Calculated properties

Mg-Ru compound Mg3Ru2 (space group P4_132), (001) face, 3.5 Å thick layer by LDA -> work function φ 3.58 eV
TiNb3C2N2 (space group P-6m2), (11-20) face, 6.1 Å thick layer by PBE -> work function φ 3.97 eV
In2Sb2Se3Te3 (space group Cm), sheet, 1 layer by PBE+D3(BJ) (remark: doubtful) -> work function φ 5.20 eV
Sn2S2TeSe, two-dimensional (2D) nanosheet by PBEsol (remark: doubtful) -> work function φ 5.48 eV
Ga, (0001) film, about 12 Å thick by PBEsol -> work function φ 4.49 eV
Ag-Cu-Al compound AgCuAl3 (space group P3m1), (11-20) face, 8.4 Å thick layer by PBE -> work function φ 4.26 eV
Ag-Al compound AgAl (space group P-3m1), (10-10) face, 10.3 Å thick layer by PBE -> work function φ 4.34 eV
B20 CoSi, (001) face, 8.8 Å thick layer by r2SCAN -> work function φ 4.51 eV; vs lab value: CoSi (P213): work function = 4.87 eV (polycrystal)
Co2CSe (space group Pmn2_1), (100) face, 7.0 Å thick layer by PW91 -> work function φ 5.22 eV
Sr2AuC (strontium gold carbide), film, in (001) orientation,, ≈10 Å thick, Au → Al substitution at the outermost Au sites by r2SCAN+D3(BJ) -> work function φ 2.30 eV
TaNbAsP (space group Imm2), (010) surface, 6.9 Å film by optB88-vdW -> work function φ 4.98 eV
simple cubic Ge, (111) face, 9.2 Å thick layer by r2SCAN -> work function φ 4.44 eV; vs lab value: Ge (Fd-3m): work function = 4.8 eV (single crystal, (111) face, 300 K, cleaved surface, photoelectric)
W-Ag compound W4Ag (space group I4/mmm), (110) face, 9.1 Å thick layer by PBEsol -> work function φ 4.98 eV
monoclinic CoGe (space group C2/m), (100) face, 16.9 Å thick layer by r2SCAN -> work function φ 4.53 eV
EuTe (europium telluride) (space group Fm-3m), (001) face, 9.6 Å thick layer by PBEsol -> work function φ 3.04 eV; vs lab value: EuTe (Fm-3m): work function = 3.6 eV
Ti2SiGe, film, in (010) orientation,, roughly 7 angstroms thick, using the ordered phase's crystallographic axes, outermost germanium atoms replaced by lead by LDA -> work function φ 4.40 eV
PtPdSi (platinum palladium silicide) (space group I-4m2), (100) face, 4.0 Å thick layer by r2SCAN -> work function φ 5.18 eV
rock-salt TiN (space group Fm-3m), (001) surface, 18.9 Å film by PBE -> work function φ 2.88 eV; vs lab value: TiN (Fm-3m): work function = 3.74 eV (approximate value)
CdSnP2 (cadmium tin phosphide) (space group R3m), (11-20) face, 6.3 Å thick layer by PBE -> work function φ 5.10 eV
MoReS4 (molybdenum rhenium sulfide) (space group Pm), two-dimensional (2D) nanosheet, number of layers: 3 by r2SCAN+D3(BJ)-ATM -> work function φ 4.55 eV
TaWN2 (tantalum tungsten nitride) (space group Imm2), (100) face, 7.2 Å thick layer by optB88-vdW -> work function φ 4.82 eV
PTaC2, Sn substituting for P (4-fold site) in a sheet, 1 in 8 by optB88-vdW (remark: doubtful) -> work function φ 5.70 eV
TaSe2 (tantalum selenide) (space group P6_3/mmc), two-dimensional (2D) nanosheet, number of layers: 2 by LDA -> work function φ 5.50 eV; vs lab value: TaSe2 (P63/mmc): work function = 5.5 eV (film, 4 layers, in-situ ultraviolet photoemission)
MoRu2Al (space group Fm-3m), (110) surface, 8.6 Å film by PBEsol -> work function φ 4.71 eV
Pd-Sn compound PdSn4 (space group Ccce), (001) face, 12.8 Å thick layer by r2SCAN -> work function φ 4.39 eV
Au-Ag compound Au5Ag, film, in (110) orientation,, ~8 Å slab cut parallel to {210} of the cubic parent structure, with Pt occupying the outermost Au sites by r2SCAN -> work function φ 5.23 eV
Ti-Co-Al compound Ti2CoAl3 (space group P4mm), (110) face, 6.1 Å thick layer by r2SCAN -> work function φ 4.16 eV
CoPtGeSi (space group P2_1), (100) face, 8.9 Å thick layer by PBEsol -> work function φ 4.69 eV
TaSnS2Se2 (space group Pm), two-dimensional (2D) nanosheet, layer number N = 1 by r2SCAN+D3(BJ) (remark: doubtful) -> work function φ 5.33 eV
Ti-Co-Ni-Al compound TiCoNi2Al2 (space group P3m1), (11-20) face, 6.2 Å thick layer by PBE -> work function φ 4.55 eV
Pt3Au (space group C2/c), (001) surface, 6.9 Å film by PBEsol -> work function φ 5.84 eV
WC-type NbN, (11-20) face, 8.9 Å thick layer by PBE -> work function φ 4.09 eV; vs lab value: NbN (phase not stated): work function = 3.92 eV